Calculated properties

HgCdMgS$_{3}$ in #115 | GGA-PBEsol | second-order elastic constant C$_{13}$: 52.86 GPa | second-order elastic constant C$_{33}$: 68.15 GPa | second-order elastic constant C$_{44}$: 25.29 GPa | Hill-averaged Poisson ratio: 0.369 | polycrystalline longitudinal sound velocity: 4.065 km/s | transverse elastic wave velocity in the polycrystal: 1.850 km/s
L12 TiAl3 in Pm-3m | LAK | D(E) averaged from about 0.2 eV below to about 0.2 eV above E$_{F}$: 0.544 states/eV per atom | mean Fermi velocity ⟨v$_{F}$⟩: 5.504 10⁵ m/s
CdMg$_{5}$S$_{2}$Se$_{2}$Te$_{2}$ in #1 | GGA-PBEsol | directionally averaged hole effective mass (harmonic mean): 0.689 mₑ | G$_{Hill}$: 14.74 GPa | aggregate Young's modulus Y (VRH): 39.99 GPa | Hill-averaged Poisson ratio: 0.357 | polycrystalline longitudinal sound velocity: 4.285 km/s
ZnLi$_{2}$Si in #216 | PET-OMat-S (machine-learned potential) | G$_{Hill}$: 42.21 GPa | aggregate Young's modulus Y (VRH): 101.7 GPa | second-order elastic constant C$_{11}$: 87.73 GPa | second-order elastic constant C$_{12}$: 42.34 GPa | second-order elastic constant C$_{44}$: 63.90 GPa | Hill-averaged Poisson ratio: 0.205
AuV$_{4}$C$_{2}$S in #187 | BLYP | D(E) averaged from about 0.2 eV below to about 0.2 eV above E$_{F}$: 0.706 states/eV per atom
HfTi3CN2 in Imm2 | HSE03+SOC | calculated E$_{g}$: 0.00 eV
α-gallia, uniaxial strain ε = +4.5% along [1-100] | GGA-PBEsol | total energy per atom referenced to zero strain: 15.28 meV/atom | longitudinal stress in uniaxial tension (+) or compression (−): 10.79 GPa
pyrite-type magnesium fluoride, pressurized to 4 GPa | GGA-PBEsol | volume per atom: 9.7 A^3/atom [measured: MgF2 (P42/mnm) at ambient pressure: volume 10.73 Å³/atom (diffraction)]
ordered Cd$_{2}$Sn$_{0.5}$Si$_{0.5}$O$_{4}$ in #82 | GGA-PBEsol | second-order elastic constant C$_{13}$: 53.12 GPa | second-order elastic constant C$_{33}$: 87.79 GPa | second-order elastic constant C$_{44}$: 21.06 GPa | Hill-averaged Poisson ratio: 0.423
LuNaTe$_{2}$ in #166 | PET-OMAD-S+D3(BJ) (machine-learned potential) | bulk modulus K: 36 GPa
MoVFeAl in P4mm | WC | calculated E$_{g}$: 0.00 eV
RbLi2AsBr6 in R-3, No. 148 | r²SCAN (remark: without LO-TO splitting) | maximum zone-center phonon frequency (no LO-TO splitting): 286 cm⁻¹
Cd$_{4}$S$_{3}$O in #215 | GGA-PBEsol | polycrystalline longitudinal sound velocity: 4.186 km/s | transverse elastic wave velocity in the polycrystal: 1.758 km/s | elastic-constant Debye temperature T$_{D}$: 209.9 K
ringwoodite (magnesium orthosilicate), uniaxial strain ε = -3% along [111] | rigid-ion Morse (force field) | volume per atom: 9.5 A^3/atom [measured: unstrained Mg2SiO4 (Fd-3m): volume 9.36 Å³/atom (diffraction)]
AlCsC$_{2}$S$_{5}$O in #1 | r²SCAN | volume per atom: 22.0 A^3/atom
ordered LiMg$_{0.5}$Hg$_{0.5}$F$_{3}$ in #146 | r²SCAN | volume per atom: 11.1 A^3/atom
ordered Ba$_{2}$SiSe$_{3.5}$S$_{0.5}$ in #6 | r²SCAN | heat of formation: -1.73 eV/atom
InCdGaF6 in P312 | GGA-PBEsol | elastic-constant Debye temperature T$_{D}$: 198.0 K
KGeO6I in P312, +2.4% uniaxial strain along [1-100], other dimensions held | optB88-vdW | total energy per atom referenced to zero strain: 4.498 meV/atom | longitudinal stress in uniaxial tension (+) or compression (−): 3.792 GPa
TaNO in #12 | AM05 | volume per atom: 13.4 A^3/atom [measured: volume 13.51 Å³/atom (diffraction)]
GaIr$_{2}$Mg in #225 | HSE12 | calculated E$_{g}$: 0.00 eV
L21 InNi$_{2}$Ti | OFR2 | D(E) averaged from about 0.2 eV below to about 0.2 eV above E$_{F}$: 0.850 states/eV per atom | mean Fermi velocity ⟨v$_{F}$⟩: 2.891 10⁵ m/s
Ir$_{3}$CoW$_{2}$ in #166 | PBEsol+SOC (remark: not the ground state) | D(E) averaged from about 0.2 eV below to about 0.2 eV above E$_{F}$: 1.274 states/eV per atom | largest local magnetic moment (spin contribution): 0.758 μB | largest single-atom μ$_{orb}$ (magnitude): 0.125 μB
open-framework Si (Si24) in Cmcm, -1.6% uniaxial strain along [010] | spline MEAM (force field) | lowest ω$_{opt}$(Γ) (< 0 if imaginary): 66.99 cm⁻¹